First-principles data

Compound  Space group  System  Functional  Remark  Result  measured
KNa5H4F2  Cmmm  -  r²SCAN  -  direction-averaged optical dielectric constant 2.478; orientationally averaged refractive index in the long-wavelength limit 1.574  -
SrNiTeO<sub>6</sub>  P312  -  HLE16  doubtful  direction-averaged optical dielectric constant 5.359; orientationally averaged refractive index in the long-wavelength limit 2.315  -
LuF<sub>3</sub> (lutetium fluoride)  Pm-3m  initial space group: Pm-3m  LDA  -  direction-averaged optical dielectric constant 2.046; orientationally averaged refractive index in the long-wavelength limit 1.431; n<sub>e</sub> − n<sub>o</sub> 0.000  LuF3 (Pnma): electronic permittivity = 2.453 (along c, 295 K, polarized infrared reflectance), refractive index = 1.525 (at 589 nm)
SrLaPSe  R3m  under biaxial strain of +0.8% in the (0001) plane  GGA-PBEsol  doubtful  direction-averaged optical dielectric constant 8.930; orientationally averaged refractive index in the long-wavelength limit 2.988  -
ordered K<sub>0.5</sub>Li<sub>0.5</sub>I  Cmcm  -  GGA-PBEsol  -  direction-averaged optical dielectric constant 3.217; orientationally averaged refractive index in the long-wavelength limit 1.794  -
GaRhF<sub>6</sub>  R-3  in the InRhF<sub>6</sub> lattice  GGA-PBEsol  doubtful  direction-averaged optical dielectric constant 3.536; orientationally averaged refractive index in the long-wavelength limit 1.881  -
ordered Mg<sub>0.2</sub>Cd<sub>0.4</sub>Zn<sub>0.4</sub>O  Imm2  -  r²SCAN  doubtful  direction-averaged optical dielectric constant 4.828; orientationally averaged refractive index in the long-wavelength limit 2.197  -
RbIrSe<sub>2</sub>  R3m  -  GGA-PBEsol  doubtful  direction-averaged optical dielectric constant 10.54; orientationally averaged refractive index in the long-wavelength limit 3.246  -
Na<sub>2</sub>HOBr  P2<sub>1</sub>/m  -  r²SCAN+D4  -  direction-averaged optical dielectric constant 2.567; orientationally averaged refractive index in the long-wavelength limit 1.602  -
BaAsH  R3m  -  GGA-PBEsol  doubtful  direction-averaged optical dielectric constant 8.344; orientationally averaged refractive index in the long-wavelength limit 2.889  -
InGaAlBP<sub>4</sub>  I-4  -  SOGGA  doubtful  direction-averaged optical dielectric constant 10.96; orientationally averaged refractive index in the long-wavelength limit 3.311  -
ordered Cd<sub>0.2</sub>Mg<sub>0.8</sub>Se<sub>0.2</sub>Te<sub>0.8</sub>  I4/mmm  under an applied pressure of 4 GPa  r²SCAN  doubtful  direction-averaged optical dielectric constant 8.163; orientationally averaged refractive index in the long-wavelength limit 2.857  -
ilmenite-type magnesium titanate  -  uniaxially strained by -2.4% along [1-100]  r²SCAN+D3(BJ)  -  direction-averaged optical dielectric constant 4.375; orientationally averaged refractive index in the long-wavelength limit 2.092  unstrained MgTiO3 (geikielite (hexagonal), R-3): refractive index = 2.19 (mean index)
ordered CsAuSe<sub>0.5</sub>Te<sub>0.25</sub>S<sub>0.25</sub>  Imm2  -  GGA-PBEsol  -  direction-averaged optical dielectric constant 4.877; orientationally averaged refractive index in the long-wavelength limit 2.208  -
AgInSiSe<sub>4</sub>  I-4  -  GGA-PBEsol  doubtful  direction-averaged optical dielectric constant 8.695; mean phonon thermal conductivity κ<sub>ph</sub> at a temperature of 300 K 2.370 W/m-K; κ<sub>L</sub> perpendicular to c at 300 K 2.425 W/m-K; c-axis component of the lattice thermal conductivity tensor at 300 K 2.259 W/m-K; average lattice thermal conductivity of the isotopically pure crystal at 300 K 2.395 W/m-K; orientationally averaged refractive index in the long-wavelength limit 2.949  -
ordered Cd<sub>0.5</sub>Zn<sub>0.5</sub>S<sub>0.5</sub>Se<sub>0.5</sub>  Pm  -  r²SCAN  -  direction-averaged optical dielectric constant 5.923; orientationally averaged refractive index in the long-wavelength limit 2.434  -
KHI2  P63/mmc  -  r²SCAN  -  direction-averaged optical dielectric constant 2.651; orientationally averaged refractive index in the long-wavelength limit 1.628; n<sub>e</sub> − n<sub>o</sub> 0.371  -
KRbGeAs<sub>2</sub>  Ima2  -  GGA-PBEsol  doubtful  direction-averaged optical dielectric constant 7.102; orientationally averaged refractive index in the long-wavelength limit 2.665  -
BeMg<sub>3</sub>SeTe<sub>2</sub>S  Cm  -  r²SCAN+D3(BJ)  -  direction-averaged optical dielectric constant 5.032; orientationally averaged refractive index in the long-wavelength limit 2.243  -
Zn<sub>2</sub>Cd<sub>5</sub>Te<sub>7</sub>  Imm2  -  GGA-PBEsol  doubtful  direction-averaged optical dielectric constant 9.098; orientationally averaged refractive index in the long-wavelength limit 3.016  -
ordered Sr<sub>0.5</sub>Ca<sub>0.5</sub>Sc<sub>2</sub>O<sub>4</sub>  F-43m  -  AM05  -  direction-averaged optical dielectric constant 4.119; orientationally averaged refractive index in the long-wavelength limit 2.030; n<sub>e</sub> − n<sub>o</sub> 0.000  -
ordered AgI<sub>0.75</sub>Cl<sub>0.25</sub>  Pm-3m  -  HLE16  -  direction-averaged optical dielectric constant 4.413; orientationally averaged refractive index in the long-wavelength limit 2.101; n<sub>e</sub> − n<sub>o</sub> 0.000  -
ordered Cs<sub>0.5</sub>K<sub>0.5</sub>SbS<sub>0.5</sub>Se<sub>1.5</sub>  P1  (001) biaxial strain, ε<sub>∥</sub> = -2.25%, ε<sub>⊥</sub> = 0  r²SCAN+D3(BJ)-ATM  -  direction-averaged optical dielectric constant 5.322; orientationally averaged refractive index in the long-wavelength limit 2.307  -
Li<sub>2</sub>CdGeSe<sub>2</sub>Te<sub>2</sub>  C2  -  GGA-PBEsol  doubtful  direction-averaged optical dielectric constant 7.847; orientationally averaged refractive index in the long-wavelength limit 2.801  -